DFT results

| formula | space group | system | functional | remark | result | experiment |
|---|---|---|---|---|---|---|
| C27 Ni1 Si26 | #216 | - | HSE | - | calculated band gap 0.00 eV | - |
| orthorhombic Bi2WO6 | #29 | - | r2SCAN+rVV10 | - | formation energy -1.90 eV/atom | formation enthalpy = -1441 kJ/mol (oxide-melt solution calorimetry) |
| Ba1 Cu2 Pt3 | #191 | (10-10) face | r²SCAN | - | surface energy 1.43 J/m2 | - |
| Th6Mn23-type Hf6Co23 | - | (110) face | r²SCAN | on the Hf2Co11 side of (110), with the saddle 0.67 eV below the gas | barrier to splitting gaseous NH3 in r2SCAN 0.00 eV | - |
| Ir2 Te2 Zr7 | #44 | spin-paired calculation | r²SCAN | - | volume 22.2 Å³/atom | - |
| Ge3 O10 Sr4 | #139 | - | r²SCAN | - | density 6.03 g/cm³; energy above competing phases 78 meV/atom; cohesive energy 5.31 eV/atom | - |
| Ni2 Rh1 Zr1 | #123 | (111) face | RPBE | on (111), O next to Zr, H to Rh and Zr | barrier to splitting adsorbed H2O in RPBE 0.41 eV; transition-state energy for splitting H2O in RPBE -0.13 eV | - |
| Hf3 Sn1 | #139 | - | r2SCAN+rVV10 | - | volume 21.5 Å³/atom | - |
| Ga1 Sn2 Ta5 | #140 | - | r²SCAN | −0.89 eV on another face | adsorption energy of H by r2SCAN -1.392 eV | - |
| Ag1 Li1 Zn6 | #25 | - | r²SCAN | - | bulk modulus 84 GPa | - |
| As1 Si1 Ta1 | #129 | pH: 7 | a Pourbaix diagram (r2SCAN, with tabulated energies of ions and oxides) | - | driving force to decompose in water at pH 7 and 0 V 2.14 eV per atom; share of its atoms other than O and H that dissolve or leave as gas at pH 7 and 0 V 33 %; volume of the solids with oxygen that it turns into at pH 7 and 0 V, over its own 0.9 | - |
| Bi1 In1 O3 | #33 | - | r2SCAN+rVV10 | - | volume 13.9 Å³/atom | volume = 13.99 Å³/atom (diffraction) |
| Ir5 Ru4 | #139 | - | r²SCAN | - | bulk modulus 363 GPa | - |
| Dy2 In1 Se1 | #194 | - | r²SCAN | - | volume 26.5 Å³/atom | - |
| Fe1 O7 Sb3 | #4 | - | HSE | - | calculated least direct gap 2.65 eV; calculated band gap with spin-orbit coupling 2.55 eV | - |
| Au1 Rh2 Zr1 | #123 | (100) face | r²SCAN | - | surface energy 2.16 J/m2 | - |
| MgSi | P21/m | - | LDA | - | density 2.39 g/cm³; energy above competing phases 63 meV/atom; states at Fermi level 0.27 per eV per atom | - |
| ZrAl3-type Pd3Tl | - | - | r²SCAN | - | formation energy -0.25 eV/atom | - |
| Ce1 Li2 Mn1 O4 | #119 | - | r2SCAN+U | - | density 4.98 g/cm³; energy above competing phases 56 meV/atom | - |
| delta-NiIn | Pm-3m | - | RPA on RPBE's orbitals, for r2SCAN's lowest face | - | surface energy by the RPA 1.18 J/m² | - |
| ScMn6Ge6 | P6/mmm | (0001) surface | RPBE | - | adsorption energy of CO by RPBE -1.27 eV; adsorption energy of COOH by RPBE -0.31 eV; adsorption energy of CO less that of COOH by RPBE -0.97 eV | - |
| Fe1 In3 | #136 | (112) face | r2SCAN+rVV10 | - | surface energy 0.97 J/m2 | - |
| C3 Ta2 Tb2 | #166 | - | r²SCAN | - | volume 15.2 Å³/atom | - |
| Pr3TaO4Cl6 | P63/m | - | r2SCAN+rVV10 | - | formation energy -3.09 eV/atom | - |